Computed values

At the PET-MAD-S 1.6 (machine-learned potential) level, Cs2PoBr6 (space group Fm-3m, cubic) shows a mean atomic volume of 38.1 Å³/atom. As measured, it has a volume of 36.87 Å³/atom (diffraction).